Crystal  Space group  Case  Method  Remark  Result  lab value
Si2CGe  R3m  -1.6% biaxial strain in the (0001) plane  GFN1-xTB (tight binding)  -  volume 16.2 Å³/atom  -
ordered Sb2S1.5Te1.5  C2/m  -  MACE-MPA-0+D3(BJ) (machine-learned potential)  -  energy of formation -0.20 eV/atom  -
Cs2TaNbO6  Pmm2  -  WC  -  volume 17.5 Å³/atom  -
rock-salt BaO  -  -  PBE  -  calculated band gap 2.11 eV  band gap 3.98 eV (NaCl structure, 2 K, direct, at X)
K3TaNb2O9  Cm  -  SevenNet-0 (machine-learned potential)  -  volume 13.5 Å³/atom  -
NaBi2  Fd-3m  -  LDA  -  bulk modulus 36 GPa  -
Co5Ag2Cu  P3m1  biaxially strained by -2.25% in the (0001) plane  EAM (force field)  -  energy relative to the unstrained cell 11.40 meV/atom; mean in-plane stress, positive in tension -6.604 GPa  -
Mn2P2S3Se3  R3  +1% biaxial strain in the (0001) plane  rev-vdW-DF2  -  largest spin moment on one atom 4.158 μB; energy relative to the unstrained cell 1.512 meV/atom; mean in-plane stress, positive in tension 1.191 GPa  unstrained MnPS1.5Se1.5 (alloy, layered rhombohedral, MnPSe3 type, R-3): ordered moment 4.37 μB (for Mn, 15 K, neutron magnetic PDF)
ordered Ge0.25Si0.75  P3m1  -  PBEsol  -  volume 20.6 Å³/atom  -
Cu2WS4  P-42m  biaxially strained by -3% in the (001) plane  PBE+D3(BJ)  -  strain normal to the (001) plane 1.823 %  -
Ta2NbWRu4  P4mm  -  r2SCAN  -  volume 15.6 Å³/atom  -
HfO2  I4/m  -  PBEsol  doubtful  energy of formation -3.53 eV/atom  HfO2 (phase not stated): formation enthalpy -273.6 kcal/mol, or -3.955 eV/atom (298.15 K, combustion calorimetry)
SnSi3C2Ge2  Cm  biaxially strained by -1% in the (010) plane  GFN1-xTB (tight binding)  -  calculated band gap 0.00 eV  -
Cu2In2O5  P63/mmc  -  LAK  -  net moment 0.22 μB/atom  -
MnP-type PtGe  Pnma  -  PBE  -  density of states within about 0.4 eV of the Fermi level 0.289 states/eV per atom  -
AuBiF4  Cmmm  -  PBE+D3(BJ)  -  volume 19.5 Å³/atom  -
B1 MgSe  -  +0.75% strain applied along the [110] axis  PBEsol  -  calculated band gap 1.46 eV  unstrained MgSe (zinc blende, F-43m): band gap 4.05 eV (300 K)
BiSbSTe2  R3m  -  MACE-MPA-0+D3(BJ) (machine-learned potential)  -  elastic constant C44 23.13 GPa; Poisson's ratio (Hill average) 0.268  -
WAs2  C2/m  +3% uniaxial strain along [100]  PBE  -  density of states within about 0.2 eV of the Fermi level 0.459 states/eV per atom; energy relative to the unstrained cell 11.25 meV/atom; uniaxial stress, positive in tension 6.453 GPa  -
BaSrRu2O6  Amm2  -  revTPSS  -  density of states within about 0.2 eV of the Fermi level 0.599 states/eV per atom  -
IrCo2Ni  P4/mmm  -  MACE-MPA-0 (machine-learned potential)  -  volume 12.1 Å³/atom  -
TlGaBi2  P-4m2  on the lattice of InGaBi2  PBE  doubtful  density of states within about 0.2 eV of the Fermi level 0.289 states/eV per atom  -
InGa5P3As3  Pm  uniaxially strained by +3% along [001], zero transverse strain  PBE0@PBE  -  calculated band gap 1.81 eV  -
CdZnIn4O8  F-43m  -  SevenNet-0 (machine-learned potential)  -  longitudinal speed of sound in a polycrystal 5.354 km/s; transverse speed of sound in a polycrystal 2.550 km/s; elastic Debye temperature 355.1 K  -